First-principles data

monoclinic CuTe₂ (C2/m)
functional: r²SCAN+rVV10
calculated E_gap: 0.00 eV
experiment: CuTe2 (Pa-3): band gap = 0 eV (a metal, no gap)